Simulation summary

We ran r2SCAN+rVV10 on Rb2Co3Ga13 [Amm2] and found that its bulk modulus is 59 GPa.
When NaMo₃Se₃ [P6₃/m, no. 176] is calculated with HSEsol, the net magnetization is 0.00 μB per atom.
We ran r2SCAN on TiNbRh₂ [I4/mmm, no. 139] and found that its calculated bandgap energy is 0.00 eV.
We ran r2SCAN on cadmium orthosilicate [Pnma, no. 62] and found that its mean atomic volume is 13.1 Å³/atom.
We ran r2SCAN on FeAu₆HgBi₄Sb₁₂ [R3̄, no. 148] and found that its ΔHf is 0.02 eV/atom.
We ran PBEsol on Hf₁₀Ga₃PbSnC₆ [P3m1, no. 156] and found that its bulk modulus is 140 GPa.
We ran r2SCAN on lithium nickel vanadate [P4₁22, no. 91] and found that its bulk modulus is 137 GPa.
When the (101) surface of zircon-type bismuth vanadate is calculated with r2SCAN, the surface energy per unit area is 0.46 J/m^2.
We ran r2SCAN on Sc₃Ta₂Pb₂B₈ [Pmmm, no. 47] and found that its elongation of the Wulff polyhedron is 1.07, its degree of flatness of the equilibrium particle shape is 4.5, its largest {hkl} Wulff area fraction is 69 %, its weighted surface energy of the Wulff shape is 0.89 J/m^2, its formation energy E_f of 5 nm NPs is -0.618 eV/atom and its degree of sphericity of the equilibrium crystal habit is 0.64.
When NaU₂Hf₄P₇ [P6₃/mmc, no. 194] is calculated with r2SCAN (remark: the magnetic order is undecided), the net magnetization is 0.00 μB per atom.
When CsPd₂Rh₂O₈ [C2/m, no. 12] is calculated with r2SCAN, the ΔHf is -0.89 eV/atom.
When a silver interstitial (Agᵢ) in CdIn₁₀GeTe₁₃Se₅ [P1, no. 1] is calculated with r2SCAN+rVV10 (remark: may include the filling of a band), the E_bind (single Ag interstitial) is 0.01 eV.
When CsTlTe₂ [I4/mcm, no. 140] is calculated with r2SCAN+rVV10, the mean atomic volume is 39.4 Å³/atom.
When Sr₃P₂H₄ [C2/m, no. 12] is calculated with r2SCAN+rVV10, the mass density is 3.14 g cm⁻³ and the crystal binding energy relative to isolated atoms is 3.29 eV/atom.
When Sr₂TaVO₆ [I4/m, no. 87] is calculated with r2SCAN+U, the bulk modulus is 173 GPa.
We ran r2SCAN on Mn₃Co₂As₅ [P6₃/mmc, no. 194] and found that its G is 52 GPa and its Young's modulus (Y) is 129 GPa.
When GdScS₃ [Pnma, no. 62] is calculated with HSE06, the calculated bandgap energy is 1.14 eV. When GdScS3 (Pnma) is measured, the band gap is 2.1 eV (optical band gap).
When Cu₃Se₂S [P6₃/mmc, no. 194] is calculated with r2SCAN+rVV10 (remark: with most of the surface rearranged), the weighted surface energy of the Wulff shape is 0.58 J/m^2, the degree of flatness of the equilibrium particle shape is 1, the elongation of the Wulff polyhedron is 1.26, the degree of sphericity of the equilibrium crystal habit is 0.94 and the formation energy E_f of 5 nm NPs is -0.141 eV/atom.
We ran r2SCAN on Cr2ZrO8 [Pmn21] and found that its mass density is 2.81 g cm⁻³, its energy relative to competing phases is -26 meV atom⁻¹ and its crystal binding energy relative to isolated atoms is 5.48 eV/atom.
When K₂Sr₈Te₉ [P4/nmm, no. 129] is calculated with vdW-DF-cx, the mean atomic volume is 36.8 Å³/atom.
When gadolinium titanium niobate [Pnc2, no. 30] is calculated with HSE06, the calculated lowest direct bandgap is 4.93 eV.
We ran rev-vdW-DF2 on W₂Te₃ [C2/m, no. 12] and found that its mean atomic volume is 25.0 Å³/atom.
We ran r2SCAN on Ca₃O(CO₄) [Pnma, no. 62] and found that its ΔHf is -2.71 eV/atom.
When the (101̄4) surface of NiWN₂ [P6₃/mmc, no. 194] is calculated with r2SCAN, the surface energy per unit area is 2.32 J/m^2.
We ran r2SCAN on Sr8O7(O2) [P4/mmm] and found that its mean atomic volume is 16.8 Å³/atom.
When BeZn₂P₆ [Pna2₁, no. 33] is calculated with r2SCAN, the mean atomic volume is 18.6 Å³/atom.
We ran PBE0 on MgAl₂₈O₄₂ [P3, no. 143] and found that its calculated bandgap energy is 5.20 eV.
We ran r2SCAN on ZnBeS₂ [P4₁2₁2, no. 92] and found that its DOS effective mass of electrons mde is 0.71 m_0, its density of states effective mass of holes mdh is 2.03 m_0, its smallest vertical gap to the next band up among states near the conduction band edge is 0.17 eV, its m*e along the lightest axis is 0.19 m_0, its heaviest principal electron mass is 1.43 m_0 and its splitting between the spin-up and spin-down conduction band minima is 0.00 eV.
When the (10-10) surface of MgZrAs2 [P-3m1] is calculated with r2SCAN, the surface energy per unit area is 0.98 J/m^2.
We ran r2SCAN on Th₃MnSi₅ [Imma, no. 74] and found that its G is 63 GPa and its Young's modulus (Y) is 158 GPa.
We ran r2SCAN on the (120) surface of Cs3BiS4 [Pnma] and found that its surface energy per unit area is 0.17 J/m^2.
We ran r2SCAN on YScO3 [Ibca] and found that its G is 74 GPa and its Young's modulus (Y) is 192 GPa.